According to SevenNet-l3i5 (machine-learned potential), NbRu5CuAl5 (space group I-4m2) has a cell volume per atom of 14.1 Å^3/atom.
At the TASK level, D019 Fe3Ga (space group No. 194) (under uniaxial strain of +2% in the [0001] direction, other dimensions fixed) shows a theoretical band gap of 0.00 eV.
At the PBEsol level, ordered Cd0.125Zn0.875O (space group No. 156) shows a theoretical band gap of 0.16 eV.
Measurements on MoO3 (orthorhombic alpha-MoO3, Pnma) find a smallest direct gap of 3.2 eV (nanostructure, diffuse reflectance spectroscopy). According to HSE06, the molybdenum oxide MoO3 (space group No. 63) has a theoretical minimum direct energy gap of 1.885 eV.
At the PBEsol level, CoAg (space group R-3m) (at 4 GPa) shows a cell volume per atom of 13.4 Å^3/atom.
According to PBEsol, the strontium molybdenum selenide Sr3MoSe6 (space group No. 14) has an E_form of -1.15 eV/atom.
According to HSE06, La4GeTeSe2 (space group I4/mmm) (on the lattice of La4SnTeSe2) has a theoretical band gap of 0.00 eV.
At the MACE-MPA-0 (machine-learned potential) level, the Fe-Pd compound Fe3Pd4 (space group No. 146) shows an isotropic shear modulus μ (Hill approximation) of 53.29 GPa, a Hill-averaged Young's modulus of 143.9 GPa, an elastic modulus C11 of 257.4 GPa, an elastic modulus C12 of 113.0 GPa, an elastic modulus C13 of 109.4 GPa and an elastic modulus C33 of 268.0 GPa.
According to PBEsol, WPtGe (space group Pnma) has an average DOS within approximately ±0.4 eV of the Fermi level of 0.641 states/eV per atom, an isotropic shear modulus μ (Hill approximation) of 68.05 GPa, a Hill-averaged Young's modulus of 187.0 GPa, a VRH Poisson's ratio of 0.374, an aggregate compressional wave velocity VP of 4.511 km/s and a transverse wave speed cT in a polycrystalline solid of 2.022 km/s.
At the SevenNet-l3i5 (machine-learned potential) level, the silver copper lead selenide AgCu2PbSe4 (space group No. 121) shows a bulk modulus B0 of 52 GPa.
At the PBEsol level, the yttrium scandium indium nitride YScInN3 (space group No. 44) (-1.5% strain applied along the [001] axis) shows a cell volume per atom of 12.6 Å^3/atom.
At the rVV10 level, the Mo-Ru-Co compound Mo3Ru4Co (space group No. 35) shows an average DOS within approximately ±0.2 eV of the Fermi level of 1.018 states/eV per atom.
At the r2SCAN level, the Ni-Cu-Al compound Ni2CuAl5 (space group No. 3) shows an average of the 12 shortest interatomic distances from the Cu site of 2.639 angstrom.
At the PET-OMAD-S (machine-learned potential) level, the strontium gold aluminum germanide SrAuAl2Ge (space group No. 107) (remark: without LO-TO splitting) shows a highest-frequency Γ mode without LO–TO splitting of 286 1/cm.
At the PBEsol level, Nb2WVO8 (space group Cmmm) (remark: not the ground state; doubtful) shows a cell volume per atom of 11.1 Å^3/atom.
At the r2SCAN level, ordered Mg0.5Zn0.5Rh2Ga (space group No. 119) shows a theoretical band gap of 0.00 eV.
At the r2SCAN level, ordered Sn0.5Ge0.5C5 (space group No. 156) shows a density ρ of 4.722 g/cm^3, a nearest-neighbor distance averaged over all atoms of 1.624 angstrom, a unit-cell parameter a of 2.645 angstrom, a length of lattice vector c of 18.07 angstrom and an average of the 4 shortest interatomic distances from the C site of 1.719 angstrom.
Experiment gives In2S3 (R-3c) a volume of 21.83 Å³/atom (diffraction). At the vdW-DF level, the indium sulfide In2S3 (space group No. 166) shows a cell volume per atom of 25.0 Å^3/atom.
At the PBEsol level, Sc4GeTe3 (space group No. 65) (Immm ordering, 42% unlike pairs) shows an average DOS within approximately ±0.4 eV of the Fermi level of 0.478 states/eV per atom and a relative energy vs. Cmmm ordering of 0.000 meV atom⁻¹.
At the PBEsol level, the Fe-Co-Mn compound Fe4Co3Mn (space group No. 139) shows an E_form of 0.04 eV/atom.
At the HSEsol level, ordered Mg0.75Hg0.25Se (space group No. 25) shows a theoretical band gap of 2.13 eV.
According to r2SCAN+D3(BJ), CsGeSbBr6 (space group No. 149) (remark: doubtful: it includes the strain energy of another functional's geometry) has an E_form of -1.13 eV/atom.
According to r2SCAN, the barium nickel chloride BaNiCl6 (space group No. 166) (at a pressure of 1 GPa) (remark: doubtful: the gap is so narrow that the bands may be crossed or inverted) has a theoretical band gap of 0.14 eV.
At the r2SCAN level, the Ta-Cr compound Ta5Cr2 (space group No. 166) (-1.5% (0001) biaxial strain) shows an average DOS within approximately ±0.2 eV of the Fermi level of 1.063 states/eV per atom, a strain-induced change in total energy of 7.646 meV atom⁻¹ and a half-trace of the in-plane stress tensor (compression negative) of -4.728 GPa.
According to PBEsol, Pt4Ni3PdAu4In4 (space group No. 107) has a theoretical band gap of 0.00 eV.
According to r2SCAN, the Au-Cu compound Au2Cu3 (space group No. 166) (fixed Au2Ag3 cell) has a nearest-neighbor distance averaged over all atoms of 2.781 angstrom and an average of the 12 shortest interatomic distances from the Cu site of 2.883 angstrom.
At the HSE06 level, the strontium lutetium oxide Sr2Lu2O5 (space group No. 123) shows a density ρ of 6.924 g/cm^3, a nearest-neighbor distance averaged over all atoms of 2.272 angstrom, a unit-cell parameter a of 4.245 angstrom, a length of lattice vector c of 8.053 angstrom and a mean first-shell distance at the Sr site of 2.952 angstrom.
According to PET-OMat-S (machine-learned potential), the zirconium niobium manganese germanide ZrNbMn2Ge2 (space group No. 99) has an isotropic shear modulus μ (Hill approximation) of 82.40 GPa, a Hill-averaged Young's modulus of 207.8 GPa, an elastic modulus C11 of 211.0 GPa, an elastic modulus C12 of 131.9 GPa, an elastic modulus C13 of 86.42 GPa and an elastic modulus C33 of 273.3 GPa.
At the N12 level, NaCu2SbS4 (space group No. 121) (remark: doubtful) shows a hole effective mass mh* harmonically averaged over directions of 0.472 m_e.
At the HSE06 level, the thallium lithium bismuth chloride TlLi2BiCl6 (space group No. 148) (at a pressure of 2 GPa) shows a CBM effective mass of 0.70 m_e.
At the r2SCAN+rVV10 level, Fe2AsI (space group R3m) shows an average DOS within approximately ±0.2 eV of the Fermi level of 0.423 states/eV per atom, an average band velocity magnitude at EF of 2.330 10⁵ m/s, a spin polarisation near the Fermi level of -35.81 % and a maximum atom-resolved spin moment of 2.931 Bohr magnetons.
According to PBEsol, the molybdenum cobalt nickel silicide MoCoNi2Si5 (space group No. 44) has an average DOS within approximately ±0.2 eV of the Fermi level of 0.555 states/eV per atom.